OFR2 run on CdBaGe [P6_3/mmc], in the BaAuGe lattice finished: density of states N(E) averaged over approximately EF ± 0.2 eV = 0.297 states/eV per atom
MS0 run on TiSi4C5 [I-4], ε_biax = +3.6% in the (001) plane finished: volume per atom = 11.3 Å3/atom
MACE-MPA-0 (machine-learned potential) run on K2GeClBr3 [Immm] finished: volume per atom = 35.3 Å3/atom
r2SCAN+D3(BJ) run on SrN3F [P21/m] finished: computed minimum direct band gap = 5.069 eV
BLYP+D3(BJ)-ATM run on Au2ZnSiTe4 [I-42m] finished: E_form = -0.02 eV atom⁻¹
DFT (PBEsol) run on Pt5Rh [C2/m], uniaxially strained by +1.2% along [100] finished: density of states N(E) averaged over approximately EF ± 0.2 eV = 1.832 states/eV per atom, total energy per atom referenced to zero strain = 1.343 meV atom⁻¹, longitudinal stress in uniaxial tension (+) or compression (−) = 2.433 GPa
r2SCAN meta-GGA run on ordered PbSn0.5Ge0.5P2 [I-4], in the Cd2SnGeP4 lattice finished: lowest ω_opt(Γ) (< 0 if imaginary) = -99.30 1/cm
rev-vdW-DF2 run on ordered GeSe0.5Te0.5 [R3m], ε_biax = +3% in the (0001) plane finished: volume per atom = 27.6 Å3/atom
GW (G₀W₀@r2SCAN) run on Ga2AgLiS4 [I-42m], ε_biax = +2.4% in the (001) plane finished: computed band-gap energy = 2.73 eV
r2SCAN meta-GGA run on NbAg3SeTe3 [R3m], in the K3NbSeTe3 lattice (remark: without LO-TO splitting) finished: highest-frequency Γ mode without LO–TO splitting = 362 1/cm
HSEsol run on wurtzite InSb finished: computed minimum direct band gap = 0.164 eV; vs measured: InSb (ZnS type, F-43m): band gap 0.17 eV (298 K)
vdW-DF3-opt2 run on SnNiZr4 [I422], in the Zr4NiGe lattice finished: density of states N(E) averaged over approximately EF ± 0.2 eV = 1.071 states/eV per atom
PET-OMAD-S (machine-learned potential) run on ordered In0.5Al0.5S [I4/mcm] finished: compression modulus = 36 GPa
r2SCAN meta-GGA run on SnAgCd2 [F-43m] finished: volume per atom = 22.3 Å3/atom
optB88-vdW run on L12 Rh3Ti, uniaxially strained by -3% along [001] finished: volume per atom = 14.1 Å3/atom; vs measured: unstrained Rh3Ti (Pm-3m): volume 13.96 Å³/atom (diffraction)
r2SCAN meta-GGA run on zinc-blende CdSe [F-43m], +2.4% biaxial strain in the (110) plane, other dimensions held finished: nearest-neighbor distance averaged over all atoms = 2.695 Å, shortest Se–neighbor distance in the first coordination shell = 2.695 Å, longest Se bond length in the first coordination shell = 2.706 Å
BEEF-vdW run on Sc2Te3 [C2/c] (remark: doubtful: the gap is so narrow that the bands may be crossed or inverted) finished: computed band-gap energy = 0.09 eV
optB88-vdW run on In3PdCu2Y3 [P-62m] finished: E_form = -0.56 eV atom⁻¹
PET-OMAD-S+D3(BJ) (machine-learned potential) run on AlIn2P2As [I-4m2] finished: compression modulus = 72 GPa
r2SCAN+rVV10 run on Au2LaCaAs2 [P-3m1] finished: volume per atom = 22.9 Å3/atom
SG4 run on ordered BaScAgTe2.5Se0.5 [Amm2] finished: volume per atom = 28.1 Å3/atom
DFT (PBEsol) run on Cd3S2Se [Cmc2_1] finished: lowest ω_opt(Γ) (< 0 if imaginary) = 38.24 1/cm, average lattice thermal conductivity at 300 K = 7.868 W/(m K), average lattice thermal conductivity of the isotopically pure crystal at 300 K = 8.064 W/(m K)
LDA+SOC run on ordered CuAlS1.5Te0.5 [C2], ε_biax = +2.25% in the (100) plane, all other strains zero finished: computed band-gap energy = 1.00 eV
revPBE0 run on Ba6Se3Te2S [C2/m] finished: shear modulus (VRH average) = 20.25 GPa, Young's modulus (Voigt–Reuss–Hill average) = 50.53 GPa, Γ-point frequency of the computational cell's topmost phonon branch = 174.2 1/cm, E_mix (ref. Ba2SeTe and Ba2SeS, both P4/mmm) = 1.663 meV atom⁻¹, Voigt-Reuss-Hill Poisson ratio ν_VRH = 0.248, polycrystalline longitudinal sound velocity = 3.559 km/s